[r²SCAN+U] TiO₂(H): theoretical band gap = 3.15 eV [expt.: TiO2 (phase not stated): band gap 3.2 eV (bulk)]
[a test of r²SCAN+U+rVV10's magnetic order (no splitting calculated)] WCl₄ in No. 2: mean altermagnetic splitting in HSE06 = 0.000 eV
[DFT (r2SCAN)] β-CrO₂H in No. 31: density = 4.53 g/cm³, energy above competing phases = -8 meV/atom, cohesive energy = 4.81 eV/atom [expt.: CrO2H (bracewellite, Pnma): density 4.286 g/cm³ (calculated from X-ray cell)]
[hybrid DFT (HSE06)] CsF3 in Pnnm: theoretical band gap = 4.27 eV
[DFT (r2SCAN)] Tl₄Pd₃NaCs₂ in No. 160: volume = 31.6 Å³/atom
[DFT (r2SCAN)] TiNpUO₆ in No. 7: density = 9.13 g/cm³, energy above competing phases = 22 meV/atom, cohesive energy = 7.05 eV/atom
[r²SCAN+U] Cr₁₆Co₄O₃₉ in No. 25: formation energy = -1.84 eV/atom
[DFT (r2SCAN)] Co₂Mn₂Rb₂H₁₃ in No. 44: volume = 9.2 Å³/atom
[DFT (r2SCAN)] Rh₃Ca₂O₇ in No. 12 (remark: the magnetic order is undecided): magnetic moment = 0.08 μB/atom
[r²SCAN+D4] SOCl₂ in No. 8: formation energy = -0.68 eV/atom
[DFT (PBE)] RuLaAsO in No. 129: density = 7.46 g/cm³, energy above competing phases = -111 meV/atom, cohesive energy = 6.17 eV/atom, states at Fermi level = 0.24 per eV per atom
[DFT (r2SCAN)] RuMn₃Zn₂O₈ in No. 2 (remark: the magnetic order is undecided): largest atomic moment = 3.34 μB, magnetisation = 0.23 T, lead of parallel spins over the best other order = -23 meV per magnetic atom
[DFT (PBE)] K2Pd3S4 in Fddd: formation energy = -0.74 eV/atom
[DFT (PBE)] MnCo₃O₆ in No. 146: largest atomic moment = 2.11 μB, magnetisation = 0.26 T, size of the spin polarisation at Fermi level = 99 %, lead of parallel spins over the best other order = 127.9 meV per magnetic atom
[DFT (PBE)] IrOsLaSi₂ in No. 119: shear modulus = 94.8 GPa, Young's modulus = 234 GPa
[r²SCAN+U] Li2Co2(PO4)(P2O7) in P1, element: Li: mean binding energy of the Li = 4.96 eV per atom, mean voltage for removing all the Li = 4.96 V, swelling with the Li, against the emptied crystal = 1.0 %, energy above rivals with all the Li removed = 94 meV per atom, mean voltage of taking out all its Li = 4.96 V
[rev-vdW-DF2] AuBrF in No. 122: density = 7.30 g/cm³, energy above competing phases = 28 meV/atom
[HSEsol] Rb2CuTaS4 in Fddd: volume = 27.9 Å³/atom [expt.: volume 28.19 Å³/atom (diffraction)]
[DFT (r2SCAN)] PbCdS2 in R-3m: formation energy = -0.69 eV/atom
[DFT (r2SCAN)] Bi₃CuPr₅ in No. 193 (remark: 4f moments left out; the magnetic order is undecided): magnetic moment = 0.13 μB/atom
[DFT (r2SCAN)] CrO2(OH) in P1: volume = 10.9 Å³/atom
[r²SCAN+U] Cr2VO7 in P1: density = 3.42 g/cm³, energy above competing phases = 24 meV/atom
[DD-r²SCANH with spin-orbit coupling] SrThO3 in Pnma: theoretical band gap = 6.19 eV
[DFT (PBE)] TaHfNiO₆ in No. 102: volume = 11.6 Å³/atom